Calculated properties

We ran WC on La3B2C2N2 [C2/m] and found that its density of electronic states g(E) within roughly 0.2 eV on either side of the Fermi level is 0.226 states/eV per atom.
When α-chromium is calculated with DFT (r2SCAN), the density of electronic states g(E) within roughly 0.2 eV on either side of the Fermi level is 0.615 states/eV per atom and the mean Fermi velocity ⟨vF⟩ is 5.657 10⁵ m/s.
We ran DFT-PBEsol on Fe₅Co₂Ni [No. 160] and found that its density of electronic states g(E) within roughly 0.2 eV on either side of the Fermi level is 1.064 states/eV per atom, its spin polarization near the Fermi level is -58.92 % and its maximum spin magnetic moment on a single atom is 2.633 μ_B.
We ran DFT (LDA) on MnFeSe₂ [No. 115] (uniaxially strained by +3% along [001], zero transverse strain) and found that its density of electronic states g(E) within roughly 0.2 eV on either side of the Fermi level is 0.887 states/eV per atom, its mean Fermi velocity ⟨vF⟩ is 2.356 10⁵ m/s, its spin polarization near the Fermi level is 5.82 % and its maximum spin magnetic moment on a single atom is 1.747 μ_B.
When PtAu₄Cu₃ [No. 47] (at the lattice parameters of NiAu₄Cu₃) is calculated with DFT (r2SCAN), the density of electronic states g(E) within roughly 0.2 eV on either side of the Fermi level is 0.331 states/eV per atom, the shear modulus (VRH average) is 29.95 GPa, the polycrystalline Young's modulus (Hill) is 85.90 GPa, the Poisson's ratio νH in the Hill approximation is 0.434, the polycrystalline longitudinal sound velocity is 3.899 km/s and the polycrystalline transverse sound velocity is 1.329 km/s.
We ran DFT (r2SCAN) on CoPt₂Cu₃ [No. 47] (under biaxial strain of +1.5% in the (001) plane, other dimensions fixed) and found that its density of electronic states g(E) within roughly 0.2 eV on either side of the Fermi level is 0.489 states/eV per atom, its spin polarization near the Fermi level is -34.38 %, its maximum spin magnetic moment on a single atom is 2.222 μ_B, its orbital magnetic moment of the most magnetic element is 0.058 μ_B, its strain energy per atom is 7.465 meV atom⁻¹ and its half-trace of the in-plane stress tensor (compression negative) is 6.003 GPa.
When Ce2AgAuGe2 [P3m1] is calculated with PBEsol+SOC, the density of electronic states g(E) within roughly 0.2 eV on either side of the Fermi level is 2.819 states/eV per atom, the maximum spin magnetic moment on a single atom is 0.775 μ_B and the maximum absolute local orbital moment is 0.623 μ_B.
When TaCrW₂C₃ [No. 160] (P = 12 GPa) is calculated with DFT (r2SCAN), the density of electronic states g(E) within roughly 0.2 eV on either side of the Fermi level is 0.489 states/eV per atom.
When Nb2MoSi2 [P4/mbm] is calculated with TPSS, the density of electronic states g(E) within roughly 0.2 eV on either side of the Fermi level is 0.607 states/eV per atom.
When C54 titanium digermanide [No. 70] (uniaxial strain ε = +2% along [100]) is calculated with DFT (r2SCAN), the density of electronic states g(E) within roughly 0.2 eV on either side of the Fermi level is 0.331 states/eV per atom, the strain energy per atom is 4.005 meV atom⁻¹ and the stress along the uniaxial loading direction (positive for tension) is 4.086 GPa.
When W₃Au [No. 223] (uniaxial strain ε = -1.6% along [111]) is calculated with DFT (r2SCAN) (remark: doubtful), the density of electronic states g(E) within roughly 0.2 eV on either side of the Fermi level is 0.576 states/eV per atom and the strain energy per atom is 1.083 meV atom⁻¹.
We ran SCAN on Ca₃Au₂AgIn₃ [No. 189] (remark: doubtful) and found that its density of electronic states g(E) within roughly 0.2 eV on either side of the Fermi level is 0.488 states/eV per atom.
We ran PBEsol+SOC on CoPd₅ [No. 155] (P = 12 GPa) and found that its density of electronic states g(E) within roughly 0.2 eV on either side of the Fermi level is 1.304 states/eV per atom, its maximum spin magnetic moment on a single atom is 2.107 μ_B and its maximum absolute local orbital moment is 0.111 μ_B.
Experiment gives Pb2FeTaO6 (alloy, R3m) an ordered moment of 3.08 μB (for Fe, 10 K, neutron powder diffraction). When lead iron tantalate [No. 123] is calculated with r²SCAN+SOC (remark: not the ground state), the density of electronic states g(E) within roughly 0.2 eV on either side of the Fermi level is 0.110 states/eV per atom, the maximum spin magnetic moment on a single atom is 4.077 μ_B and the maximum absolute local orbital moment is 0.027 μ_B.
When sulfur [No. 139] (P = 2 GPa) is calculated with optB88-vdW, the density of electronic states g(E) within roughly 0.2 eV on either side of the Fermi level is 0.329 states/eV per atom and the mean Fermi velocity ⟨vF⟩ is 8.702 10⁵ m/s.
We ran N12-SX on rutile tungsten dioxide (P = 4.5 GPa) and found that its density of electronic states g(E) within roughly 0.2 eV on either side of the Fermi level is 0.146 states/eV per atom.